First-principles data

formula & space group & case & functional & computed least direct gap [eV] & lab value \\
\hline
ZnMoO$_{4}$ & P$\bar{1}$ & - & B3LYP & 5.58 & optical gap 3.96 eV (roughly, as the cut-off of a 2 mm thickness, at an unstated temperature, by optical transmission, on a single crystal) \\
B2 TlBr & - & based on the r²SCAN-rVV10 crystal structure & r2SCANh & 2.69 & smallest direct gap 3.05 eV (optical) \\